{"compound": "intermetallic Au2InSn (1 0 0)", "space_group": "No. 59", "system": "8.5 Å film", "method": "PET-OMAD-S (machine-learned potential)", "specific surface energy [J m⁻²]": 0.81}
{"compound": "titanium chromium carbide (TiCrC)", "space_group": "No. 160", "system": "(11-20) surface plane, 7.4 Å film", "method": "r2SCAN", "calculated band-gap energy [eV]": 0.00}
{"compound": "scandium bismuth telluride (Sc5BiTe4)", "space_group": "No. 12", "system": "sulfur at the tellurium position (site 1 of 2), 1 in 12", "method": "r2SCAN", "lattice parameter a [angstrom]": 7.204, "b [angstrom]": 20.79, "c [angstrom]": 4.152, "doped-site bond distance d_avg, averaged over the 6 nearest neighbours [angstrom]": 2.492, "volumetric strain based on volume per atom [%]": -1.730}
{"compound": "SrMgAg2In2", "space_group": "P-3m1", "method": "PET-OMat-S (machine-learned potential)", "VRH shear modulus G [GPa]": 16.46, "E_Hill [GPa]": 43.57, "C11 [GPa]": 82.69, "C12 [GPa]": 48.38, "C13 [GPa]": 20.28, "C33 [GPa]": 51.31}
{"compound": "ZnS2C2O6F6", "space_group": "No. 148", "system": "2D form, 2 layers", "method": "r²SCAN+D3(BJ)", "electron affinity [eV]": 1.29}
{"compound": "NbIr2Rh", "space_group": "P4/mmm", "system": "Ta substituting for Nb, 12.5% Ta", "method": "r²SCAN+SOC", "DOS within ~0.4 eV of E_F [states/eV per atom]": 0.431}
{"compound": "Y4Ag3Zn", "space_group": "P4/mmm", "system": "Ga substituting for Zn, 1 in 4", "method": "r2SCAN", "substitutional energy [eV]": -0.58}
{"compound": "In6N5As", "space_group": "No. 156", "system": "neutral indium vacancy (site 6 of 6), 36-atom cell", "method": "r2SCAN", "remark": "doubtful: the moment doesn't fit the electron count, so bands are partly filled on this k-mesh", "total spin moment per cell [μB]": 1.5, "highest spin moment of any atom [μB]": 0.381}
{"compound": "TiAu2Zn2", "space_group": "Cmcm", "method": "rev-vdW-DF2", "DOS within ~0.2 eV of E_F [states/eV per atom]": 0.421}
{"compound": "SnGeBi4Se8", "space_group": "Cm", "method": "LDA", "cell volume per atom [Å^3/atom]": 26.3}
{"compound": "intermetallic RhPt2CuAl8", "space_group": "No. 89", "system": "silver at the platinum position (next to 8 Al and 2 Cu), 1 in 4", "method": "r2SCAN", "DOS within ~0.4 eV of E_F [states/eV per atom]": 0.397}
{"compound": "HfNb2TiO8", "space_group": "C2", "method": "HSE06", "DOS within ~0.4 eV of E_F [states/eV per atom]": 0.106, "highest spin moment of any atom [μB]": 0.752}
{"compound": "BaSrMg4Ti4O14", "space_group": "No. 8", "method": "r²SCANh", "calculated band-gap energy [eV]": 2.23}
{"compound": "MgGa2HfO6", "space_group": "R3", "system": "neutral Mg-on-Ga antisite (site 1 of 2), 40-atom cell", "method": "r2SCAN", "total spin moment per cell [μB]": 1, "highest spin moment of any atom [μB]": 0.114}
{"compound": "Ag3TeS3", "space_group": "P21/m", "method": "optB88-vdW", "DOS within ~0.4 eV of E_F [states/eV per atom]": 0.268}
{"compound": "silver tin antimonide (Ag2SnSb)", "space_group": "No. 11", "system": "neutral tin vacancy, 32-atom cell, from the pure elements", "method": "HSE06", "remark": "doubtful: it includes the strain energy of another functional's geometry", "energy of formation [eV]": 0.48}
{"compound": "tungsten boride (WB)", "space_group": "No. 15", "system": "lead at the tungsten position, 1 in 14", "method": "r²SCAN+rVV10+SOC", "remark": "doubtful: it includes the strain energy of another functional's geometry", "substitutional energy [eV]": 7.40}
{"compound": "intermetallic Mg3Ga2Al (0 1 0)", "space_group": "No. 72", "system": "7.1 Å film", "method": "LDA", "DOS within ~0.2 eV of E_F [states/eV per atom]": 0.436}
{"compound": "calcium magnesium sulfide (CaMgS2)", "space_group": "No. 63", "method": "HSE06", "cell volume per atom [Å^3/atom]": 22.3}
{"compound": "intermetallic SrRhGa (1 0 1)", "space_group": "No. 129", "system": "3.7 Å film", "method": "PBEsol", "work function [eV]": 3.19}
{"compound": "MgScIr2Ga2", "system": "(11-20) film, about 9 Å thick, with In for the outermost Ga", "method": "vdW-DF-cx", "work function [eV]": 3.96}
{"compound": "intermetallic Ti6Co2NiPd3", "space_group": "No. 65", "method": "optB86b-vdW", "DOS within ~0.4 eV of E_F [states/eV per atom]": 1.235}
{"compound": "cesium lead chloride (CsPb2Cl5)", "space_group": "No. 71", "measured": "CsPb2Cl5 (I4/mcm): volume = 30.19 Å³/atom (223 K, diffraction)", "method": "PET-OMAD-S+D3(BJ) (machine-learned potential)", "cell volume per atom [Å^3/atom]": 28.8}
{"compound": "titanium tungsten platinum silicide (TiWPt2Si4)", "space_group": "No. 123", "method": "r2SCAN", "lattice parameter a [angstrom]": 4.137, "c [angstrom]": 6.540}
{"compound": "intermetallic WMo8 (1 0 1)", "space_group": "No. 139", "system": "8.9 Å film", "method": "r2SCAN", "work function [eV]": 3.83}
{"compound": "Pt3TeS4Se", "system": "iodine at the sulfur position (site 1 of 2) in a sheet, 1 in 16", "method": "PET-MAD-S 1.6 (machine-learned potential)", "substitutional energy [eV]": 0.24}
{"compound": "BaTiO3", "space_group": "C2221", "system": "Na substituting for Ba (site 2 of 2), 1 in 6", "method": "MACE-MPA-0 (machine-learned potential)", "substitutional energy [eV]": 3.59}
{"compound": "SnGe4S2Te3 (11-20)", "space_group": "No. 160", "system": "6.1 Å film", "method": "r2SCAN", "IP [eV]": 5.12}
{"compound": "intermetallic LuPb2 (1 0 1)", "space_group": "No. 139", "system": "10.9 Å film", "method": "r2SCAN", "work function [eV]": 3.76}
{"compound": "intermetallic NbW3Mo2 (1 1 0)", "space_group": "No. 74", "system": "8.1 Å film", "method": "HISS", "remark": "doubtful: it includes the strain energy of another functional's geometry", "specific surface energy [J m⁻²]": 4.07}
{"compound": "intermetallic RuPtNi2Al4 (1 1 0)", "space_group": "No. 99", "system": "4.2 Å film", "method": "r²SCAN+rVV10", "remark": "doubtful", "DOS within ~0.2 eV of E_F [states/eV per atom]": 0.502}
{"compound": "Pb4Sn3S5Se2", "space_group": "No. 8", "method": "HSE06", "calculated ε(lowest unoccupied) − ε(highest occupied) [eV]": 0.106}